Calculated properties

With r2SCAN+rVV10, we obtain for C19H16ClNO2 (space group P-1) a volume per atom of 9.7 A^3/atom.

Calculations on ordered Hf0.5Zr0.5CoSb (space group Pm) with DFT (r2SCAN) yield a volume per atom of 18.4 A^3/atom.

Calculations on Ni5Ge2 (space group Cccm) with DFT (r2SCAN) yield a volume per atom of 11.6 A^3/atom.

Calculations on C36H26Cd2Cl4N8 (space group P-1) with r2SCAN+rVV10 yield a volume per atom of 11.0 A^3/atom.

With r2SCAN+rVV10, we obtain for TlFr3As (space group Cmcm) a volume per atom of 50.8 A^3/atom.

With DFT (r2SCAN), we obtain for ZnTiZr4 (space group Cmmm) a volume per atom of 21.0 A^3/atom.

With r2SCAN+U, we obtain for YMo16O44 (space group P1) a volume per atom of 15.6 A^3/atom.

With r2SCAN+U, we obtain for BaSrFe4O8 (space group P-31m) a volume per atom of 14.9 A^3/atom. Experiment gives BaSrFe4O8 (P-31m) a volume of 14.88 Å³/atom (diffraction).

With DFT (r2SCAN), we obtain for Pd3Co (space group Pmm2) a volume per atom of 14.3 A^3/atom.

With DFT (r2SCAN), we obtain for aragonite-type AmBO3 a volume per atom of 11.6 A^3/atom.

With DFT (r2SCAN), we obtain for V5Al8 (space group Cm) a volume per atom of 14.9 A^3/atom.

Calculations on GaCs3S3 (space group C2/m) with r2SCAN+rVV10 yield a volume per atom of 34.2 A^3/atom.

With DFT (r2SCAN), we obtain for Np3HoNa4N8 (space group C2/m) a volume per atom of 14.5 A^3/atom.

Calculations on K3Cr4O16P (space group Cc) with DFT (r2SCAN) yield a volume per atom of 16.3 A^3/atom. When it is measured, the volume is 16.47 Å³/atom (diffraction).

With DFT (r2SCAN), we obtain for Al5Ru6Mn (space group Cmmm) a volume per atom of 13.2 A^3/atom.

Calculations on In5Pd4Ir (space group P4/mmm) with DFT (r2SCAN) yield a volume per atom of 17.3 A^3/atom.